We ran PBE0 on LuO3Sc (space group P6_3cm, No. 185) and found that its calculated electronic band gap is 5.5 eV.
We ran r²SCAN+rVV10 on GeAs4 (space group R-3m) and found that its calculated electronic band gap is 0.0 eV.
We ran r²SCAN+rVV10 on Ge3MgTe4 (space group R3m, No. 160) and found that its calculated electronic band gap is 0.6 eV.
We ran r²SCAN on zinc-blende SiSn and found that its calculated electronic band gap is 0.8 eV.
We ran HSE on BBrC20F14 (space group P-1, No. 2) and found that its calculated electronic band gap is 2.7 eV.
When O13Ti5W (space group P-1, No. 2) is calculated with HSE, the calculated electronic band gap is 3.5 eV.
When Co4CuGe5Nb3Ti2 (space group Pnma, No. 62) is calculated with HSE, the calculated electronic band gap is 0.0 eV.
When Be2Te3Zn (space group Imm2, No. 44) is calculated with G0W0 with spin-orbit coupling, the calculated electronic band gap is 2.9 eV.
We ran HSE on Ga2O12Se3 (space group R-3, No. 148) and found that its calculated electronic band gap is 5.0 eV.
We ran HSE on Se14Sr5 (space group P-4, No. 81) and found that its calculated electronic band gap is 1.5 eV.
When marcasite FeTe2 (space group Pnnm, No. 58) is calculated with DD-r²SCANH with spin-orbit coupling, the calculated electronic band gap is 0.8 eV. Experimentally, it has a band gap of 0.92 eV (marcasite, polycrystal, thermal gap, from data above 600 K).
When ZnIn2Ga2As4Te (space group R3m) is calculated with HSE, the calculated electronic band gap is 0.5 eV.
When H2Mg (space group Cmce, No. 64) is calculated with r²SCAN, the calculated electronic band gap is 4.5 eV.
When Bi6Mo2O18Te (space group P1, No. 1) is calculated with HSE, the calculated electronic band gap is 2.8 eV.
We ran HSE on Ca2Zr7O16 (space group P-1) and found that its calculated electronic band gap is 5.3 eV.
We ran HSE on InS3Sb (space group P2_1/m, No. 11) and found that its calculated electronic band gap is 2.1 eV.
We ran HSE on MgAl2Se4 (space group I-4) and found that its calculated electronic band gap is 3.8 eV.
When cubic AsB is calculated with an optimally tuned hybrid with spin-orbit coupling, the calculated electronic band gap is 1.9 eV. In the lab, it shows a band gap of 1.82 eV (cubic (zinc blende), single crystal, 300 K, UV-visible absorption).
We ran r²SCAN+D4 on AsP (space group R3m, No. 160) and found that its calculated electronic band gap is 0.0 eV. Experimentally, P0.5As0.5 (alloy, Cmce) has a band gap of 0.26 eV (absorption edge from polarised infrared reflection).
We ran QSGW on TiO2 (space group Fd-3m) and found that its calculated electronic band gap is 7.2 eV. Experiment gives TiO2 (phase not stated) a band gap of 3.03 eV (300 K).
We ran HSE on O4TiZr (space group P2_12_12, No. 18) and found that its calculated electronic band gap is 4.4 eV. In the lab, O4TiZr (alloy, Pbcn) shows a band gap of 3.65 eV (diffuse reflectance at room temperature).
We ran r²SCAN+rVV10 on Cd2Ga3Ge18KSr3 (space group R3, No. 146) and found that its calculated electronic band gap is 0.3 eV.
We ran HSE on AsBa2PrS2 (space group I4/mmm, No. 139) (remark: 4f levels left out) and found that its calculated electronic band gap is 0.5 eV.
We ran HSE on Dy6O12Sb (space group R-3, No. 148) (remark: 4f levels left out) and found that its calculated electronic band gap is 1.6 eV.
We ran HSE on Se2Te (space group R-3m, No. 166) and found that its calculated electronic band gap is 0.4 eV.
We ran HSE on MgO3Pt (space group C2/m, No. 12) and found that its calculated electronic band gap is 3.5 eV.
We ran r²SCAN on hexagonal alpha-Al2S3 and found that its calculated electronic band gap is 3.4 eV. Experiment gives it a band gap of 4.1 eV.
When CaCd2MgO4 (space group Pmn2_1, No. 31) is calculated with r²SCAN, the calculated electronic band gap is 1.9 eV.
We ran r²SCAN on Heusler Cu2InMn and found that its calculated electronic band gap is 0.0 eV.
We ran evGW0 on Ge3O8Si (space group P2_1/c, No. 14) and found that its calculated electronic band gap is 5.5 eV.
We ran HSE06 with spin-orbit coupling on SiTe (space group Cmc2_1, No. 36) and found that its calculated electronic band gap is 0.9 eV. Experiment gives SiTe (amorphous) an optical gap of 1.24 eV (mobility edge to mobility edge transition, pump-probe reflectivity).
When spodumene (AlLiO6Si2) is calculated with HSE, the calculated electronic band gap is 7.5 eV.